1. TiAu4 (space group I4/m): PBEsol volume 16.5 Å³ per atom
2. CsTlSiCl5Br (space group Imm2): PBEsol (remark: without LO-TO splitting) highest phonon wavenumber at q = 0 (without LO–TO splitting) 414 cm^-1
3. CoMn3B2 (space group Fmm2): optB86b-vdW density of states within about 0.2 eV of the Fermi energy 1.270 states/eV per atom, DOS spin polarization near E<sub>F</sub> 45.93 %, largest atomic spin magnetic moment 1.582 Bohr magnetons
4. CdBi<sub>2</sub>PbO<sub>6</sub> (space group R3, rhombohedral): PBEsol (remark: doubtful) harmonic mean of the directional hole effective masses 2.970 m_e
5. SnO<sub>2</sub> (space group I-42d, tetragonal): AM05 calculated band-gap energy 2.53 eV; vs observed: SnO2 (rutile, P42/mnm): band gap = 3.59 eV (direct forbidden)
6. Ca<sub>2</sub>MgNAs (space group P4/mmm, tetragonal): PBEsol formation energy -1.05 eV atom⁻¹
7. Mg<sub>2</sub>Ni<sub>3</sub>As (space group R-3m, rhombohedral): PBEsol bulk resistivity × MFP, basal plane 17.77 10⁻¹⁶ Ω m², ρλ along the c-axis 6.203 10⁻¹⁶ Ω m², Poisson's ratio from the Hill-averaged bulk and shear moduli 0.276, longitudinal sound velocity v<sub>l</sub> (polycrystalline) 6.014 km s⁻¹, aggregate shear-wave velocity V<sub>S</sub> 3.344 km s⁻¹, elastic Debye temperature θ<sub>D</sub> 467.5 K
8. RuNi<sub>3</sub> (space group I4/mmm, tetragonal): AM05 formation energy 0.09 eV atom⁻¹
9. Ca<sub>3</sub>In<sub>2</sub>O<sub>6</sub> (space group I4/mmm, tetragonal): vdW-DF2 calculated smallest valence-to-conduction band gap at the same k-point 1.644 eV
10. Ba2RhTaO6 (space group Fm-3m): TASK (remark: doubtful) harmonic mean of the directional hole effective masses 2.126 m_e
11. Hf2ZrCuN (space group P4/mmm): LDA formation energy -0.87 eV atom⁻¹
12. CsCl-type CsI (space group Pm-3m), at 2 GPa: LDA (remark: without LO-TO splitting) highest phonon wavenumber at q = 0 (without LO–TO splitting) 86 cm^-1; vs observed: CsI (Pm-3m) at ambient pressure: highest zone-centre phonon = 63.71 cm⁻¹ (measured phonon dispersion)
13. InB<sub>3</sub>N<sub>4</sub> (space group P-43m, cubic), +1% biaxial strain parallel to (111): PBEsol total energy per atom referenced to zero strain 2.502 meV/atom, average in-plane stress (tensile positive) 5.348 GPa
14. Sr<sub>2</sub>ZnO<sub>3</sub> (space group Pnma, orthorhombic), +2% biaxial strain parallel to (100): r2SCAN longest center-to-vertex distance in the O coordination polyhedron 2.036 Å, strain perpendicular to the (100) plane -1.640 %
15. InGaP2 (space group R3m): SCAN calculated band-gap energy 1.07 eV; vs observed: InGaP2 (alloy, F-43m): band gap = 1.9 eV (295 K)
16. MgTa<sub>2</sub>O<sub>6</sub> (space group C2/m, monoclinic): PBEsol (remark: doubtful: the cells may differ in a second way, such as a distortion that only some of them made, so their differences needn't come from the stated change) ⟨ε<sub>∞</sub>⟩ 4.161
17. SnSeS<sub>4</sub> (space group P2/m, monoclinic), at p = 4 GPa: MS0 calculated smallest valence-to-conduction band gap at the same k-point 1.750 eV
18. BaCaAg4Si4 (space group Cmmm): HSE06 elastic Debye temperature θ<sub>D</sub> 327.6 K
19. In<sub>6</sub>WO<sub>12</sub> (space group R-3, rhombohedral), -2.4% uniaxial strain parallel to [0001]: LDA calculated smallest valence-to-conduction band gap at the same k-point 2.177 eV
20. AgTlGeF6 (space group P312), -3% biaxial strain in the (0001) plane: DD-r2SCANH calculated smallest valence-to-conduction band gap at the same k-point 7.867 eV
21. PtAl<sub>3</sub> (space group Pmmn, orthorhombic): r2SCAN density of states within about 0.2 eV of the Fermi energy 0.387 states/eV per atom
22. Al8P7As (space group F-43m), on the lattice of Ga8P7As: r2SCAN average distance from each atom to its closest neighbor 2.366 Å, mean bond length between the Al site and its 4 nearest neighbours 2.372 Å
23. Fe<sub>8</sub>Co<sub>2</sub>SnGe (space group I4/mmm, tetragonal): PBEsol elastic constant C<sub>13</sub> 174.2 GPa, elastic constant C<sub>33</sub> 283.6 GPa, elastic constant C<sub>44</sub> 105.4 GPa, largest atomic spin magnetic moment 2.666 Bohr magnetons, Poisson's ratio from the Hill-averaged bulk and shear moduli 0.325, longitudinal sound velocity v<sub>l</sub> (polycrystalline) 5.851 km s⁻¹
24. CdSe (space group Fm-3m), -1.2% biaxial strain in the (110) plane: vdW-DF-cx volume 22.5 Å³ per atom; vs observed: unstrained CdSe (P63mc): volume = 28.05 Å³/atom (diffraction)
25. ScZrRuPt (space group I-4m2, tetragonal): HSE06 density of states within about 0.4 eV of the Fermi energy 0.514 states/eV per atom
26. TiIrZnAl (space group F-43m): PBEsol volume 14.1 Å³ per atom
27. Ta<sub>5</sub>Pt (space group Cmmm, orthorhombic): HSE06 volume 17.4 Å³ per atom
28. SrLuAgSe3 (space group Cmcm): PBEsol static relative permittivity 18.6
29. TiNb<sub>3</sub>C<sub>4</sub> (space group Pm-3m, cubic): HSE06 calculated band-gap energy 0.00 eV
30. Hf<sub>3</sub>TiCN<sub>3</sub> (space group Pmm2, orthorhombic): r2SCAN formation energy -1.73 eV atom⁻¹
31. Cd<sub>3</sub>SSe<sub>2</sub> (space group Immm, orthorhombic): HSE06 calculated smallest valence-to-conduction band gap at the same k-point 0.424 eV
32. ScTi (space group P-3m1), 2 + 2 superlattice: SevenNet-l3i5 (machine-learned potential) bulk modulus K 96 GPa